We ran DFT-PBEsol on cubic TiS2 and found that its average volume per atom is 18.5 A^3/atom. When TiS2 (C2/m) is measured, the volume is 39.12 Å³/atom (diffraction).
We ran SevenNet-l3i5 (machine-learned potential) on trigonal Sn5Si7 (No. 156) and found that its average volume per atom is 26.4 A^3/atom.
We ran vdW-DF-cx on trigonal ordered Ga0.25Al0.75N (No. 156) and found that its average volume per atom is 10.9 A^3/atom.
When tetragonal CrBaO2 (No. 123) (-2% (001) biaxial strain) is calculated with DFT-PBE, the average volume per atom is 15.3 A^3/atom.